LaVAl2 (R-3m) by r2SCAN -> largest atomic moment 2.52 μB, magnetisation 0.00 T, size of the spin polarisation at Fermi level 0.00 %, lead of parallel spins over the best other order -280 meV per magnetic atom
La2TbTiO6 (Ibca) by r2SCAN+U (remark: 4f moments left out; the magnetic order is undecided) -> largest atomic moment 0.70 μB, magnetisation 0.00 T, lead of parallel spins over the best other order 0.0 meV per magnetic atom
Sc3ZrO (Cm) by r2SCAN -> largest atomic moment 0.52 μB, magnetisation 0.00 T, size of the spin polarisation at Fermi level 0.00 %, lead of parallel spins over the best other order -21 meV per magnetic atom
CaMnHf2Se6 (C2) by r2SCAN -> largest atomic moment 4.41 μB, magnetisation 0.00 T, lead of parallel spins over the best other order -2 meV per magnetic atom
Fe4Ni2Pt (P4/mmm) by r2SCAN -> largest atomic moment 3.17 μB, magnetisation 1.86 T, size of the spin polarisation at Fermi level 51 %, lead of parallel spins over the best other order 26 meV per magnetic atom
NbFe2Rh3 (P4mm) by r2SCAN (remark: the magnetic order is undecided) -> largest atomic moment 3.13 μB, magnetisation 0.81 T, size of the spin polarisation at Fermi level 21 %, lead of parallel spins over the best other order 0.0 meV per magnetic atom
FeInIrS5 (P2/m) by r2SCAN+rVV10 -> largest atomic moment 3.40 μB, magnetisation 0.00 T, lead of parallel spins over the best other order -273 meV per magnetic atom
Ni3PdPt2 (P4/mmm) by r2SCAN -> largest atomic moment 0.95 μB, magnetisation 0.56 T, size of the spin polarisation at Fermi level 69 %, lead of parallel spins over the best other order 45 meV per magnetic atom
CoSnO4 (P2/m) by r2SCAN+U+rVV10 -> largest atomic moment 1.03 μB, magnetisation 0.04 T, lead of parallel spins over the best other order -16 meV per magnetic atom
MnFeIn2O6 (P31m) by r2SCAN+U (remark: the magnetic order is undecided) -> largest atomic moment 3.91 μB, magnetisation 0.03 T, lead of parallel spins over the best other order -92 meV per magnetic atom
SrCaCrTiO6 (Pc) by r2SCAN+U -> largest atomic moment 1.65 μB, magnetisation 0.00 T, lead of parallel spins over the best other order -9 meV per magnetic atom
ordered KCrTe1.75Se0.25 (R3m) by r2SCAN+rVV10 -> largest atomic moment 3.34 μB, magnetisation 0.31 T, lead of parallel spins over the best other order 31 meV per magnetic atom
RbPd2F6 (Fd-3m) by r2SCAN -> largest atomic moment 1.06 μB, magnetisation 0.23 T, size of the spin polarisation at Fermi level 100 %, lead of parallel spins over the best other order 23 meV per magnetic atom
CsMo2Br7 (I4_1/amd) by r2SCAN+U+rVV10 -> largest atomic moment 2.22 μB, magnetisation 0.00 T, lead of parallel spins over the best other order -27 meV per magnetic atom
ZrTiMn3Si (P6_3mc) by r2SCAN (remark: the magnetic order is undecided) -> largest atomic moment 2.67 μB, magnetisation 0.16 T, size of the spin polarisation at Fermi level 21 %
ZrRu2O7 (P2/c) by r2SCAN+rVV10 -> largest atomic moment 1.18 μB, magnetisation 0.00 T, lead of parallel spins over the best other order -124 meV per magnetic atom
CuFe5O8 (F-43m) by r2SCAN+U+rVV10 -> largest atomic moment 3.93 μB, magnetisation 1.17 T, lead of parallel spins over the best other order -125.5 meV per magnetic atom; vs experiment: Cu0.5Fe2.5O4 (alloy, Fd-3m): saturation moment per atom = 0.7143 μB (10 K, saturation magnetization)
LaCu7O12 (Im-3) by r2SCAN+U -> largest atomic moment 0.84 μB, magnetisation 0.00 T, lead of parallel spins over the best other order -217 meV per magnetic atom
BaAu2NbS4 (Cm) by r2SCAN -> largest atomic moment 0.32 μB, magnetisation 0.01 T, size of the spin polarisation at Fermi level 27 %
BiScIrO6 (P-6c2) by r2SCAN+rVV10 (remark: the magnetic order is undecided) -> largest atomic moment 1.04 μB, magnetisation 0.00 T
VMo2O5 (Cc) by r2SCAN+U -> largest atomic moment 1.69 μB, magnetisation 0.25 T, lead of parallel spins over the best other order -18 meV per magnetic atom
TiCrC2 (P6_3/mmc) by r2SCAN -> largest atomic moment 0.62 μB, magnetisation 0.00 T, size of the spin polarisation at Fermi level 0.00 %, lead of parallel spins over the best other order -5 meV per magnetic atom
Nb2Cr4C3 (Pnma) by r2SCAN -> largest atomic moment 2.04 μB, magnetisation 0.00 T, size of the spin polarisation at Fermi level 0.00 %
MgMo2O4 (Fd-3m) by HSE06 -> largest atomic moment 1.58 μB, magnetisation 0.00 T
ZnNi2GeO5 (P63/mmc) by r2SCAN+U -> largest atomic moment 1.70 μB, magnetisation 0.00 T, lead of parallel spins over the best other order -3 meV per magnetic atom
Y2Ni2O5 (P2/m) by r2SCAN+U -> largest atomic moment 1.71 μB, magnetisation 0.00 T, lead of parallel spins over the best other order -42 meV per magnetic atom
CuAsF5 (P2_1) by r2SCAN+rVV10 -> largest atomic moment 0.74 μB, magnetisation 0.00 T, lead of parallel spins over the best other order -28 meV per magnetic atom
LiMg2CoFeS5 (P1) by r2SCAN (remark: the magnetic order is undecided) -> largest atomic moment 3.62 μB, magnetisation 0.11 T, lead of parallel spins over the best other order -157 meV per magnetic atom
V2WO7 (P21/c) by r2SCAN+U+rVV10 (remark: the magnetic order is undecided) -> largest atomic moment 0.77 μB, magnetisation 0.00 T, lead of parallel spins over the best other order -5 meV per magnetic atom
Fe6Sn (R-3m) by r2SCAN -> largest atomic moment 2.83 μB, magnetisation 2.01 T, size of the spin polarisation at Fermi level 26 %, lead of parallel spins over the best other order 48 meV per magnetic atom
La2Yb2Te5 (I4/mmm) by r2SCAN+rVV10 (remark: the magnetic order is undecided) -> largest atomic moment 0.31 μB, magnetisation 0.04 T, size of the spin polarisation at Fermi level 68 %, lead of parallel spins over the best other order 0.0 meV per magnetic atom
LiYVO4 (Cmcm) by r2SCAN -> largest atomic moment 0.70 μB, magnetisation 0.00 T, lead of parallel spins over the best other order -2 meV per magnetic atom